First-principles data

crystal & symmetry & system & theory & remark & result & observed \\
\hline
Ag$_{3}$Cu$_{2}$NiSn$_{2}$ & R3m & pressurized to 12 GPa & DFT-r2SCAN & - & density of states within about 0.2 eV of the Fermi energy 0.288 states/eV per atom & - \\
BTe$_{3}$O$_{3}$F$_{15}$ & P6$_{3}$/m & +3% biaxial strain in (0001), no Poisson relaxation & r2SCAN+D3(BJ) & - & effective mass of electrons 1.21 m_0 & - \\
P$_{2}$Te$_{3}$ & C2/m & - & r2SCAN+D3(BJ) & - & B$_{0}$ 36 GPa & - \\
CrHfCN & Imma & - & DFT-HSE06 & - & magnetization M 0.70 μB per atom & - \\
Ba$_{4}$Hf$_{3}$O$_{10}$ & I4/mmm & - & DFT-r2SCAN & - & E$_{f}$ -3.65 eV/atom & - \\
Sc$_{6}$Zn$_{6}$SnPb$_{2}$ & C2/m & - & DFT-r2SCAN & - & minimum distance from Zn to its nearest neighbors 2.466 Å; longest Zn bond length in the first coordination shell 2.928 Å & - \\
AlS2 & P-1 & on the lattice of GaS2 & HSE06+D3 & - & B$_{0}$ 18 GPa & - \\
SnO & Pmn2$_{1}$ & - & DFT (LDA) & - & calculated band gap 1.33 eV & SnO (P4/nmm): band gap = 0.7 eV (indirect, optical absorption) \\
ZnSnN$_{2}$ & R3m & initial space group R3m & HSEsol & - & calculated band gap 0.00 eV & - \\
TaPt$_{2}$ & Fd$\bar{3}$m & - & EAM (force field) & without LO-TO splitting & top zone-centre optical mode 209 cm-1 & - \\
HP-ErAgSn & - & - & DFT-PBEsol & - & average volume per atom 22.9 A^3/atom & - \\
TaSe$_{2}$ & R$\bar{3}$m & +0.8% (0001) biaxial strain & r2SCAN+D3(BJ) & - & average volume per atom 22.7 A^3/atom & unstrained TaSe2 (P63/mmc): volume = 21.67 Å³/atom (diffraction) \\